Sc4In2C (space group I4/mmm) was studied in r²SCAN+rVV10, where its volume equals 21 Å3/atom.
strontium zinc oxide (SrZnO2) (space group P3_121) was studied in HSE06 hybrid DFT, where its volume equals 15 Å3/atom. In the lab, SrZnO2 (Pnma) shows a volume of 13.90 Å³/atom (diffraction).
Within PET-MAD-S 1.6 (machine-learned potential), B19 TiPd (space group Pmma) is found to have a volume of 15 Å3/atom. Experimentally, TiPd (Pm-3m) has a volume of 16.08 Å³/atom (diffraction).
intermetallic MnFe2Al3 (space group P4/mmm) was studied in HSE06 hybrid DFT (remark: doubtful: it relaxed to a cell whose proportions differ from the given one's by over 8%), where its volume equals 14 Å3/atom.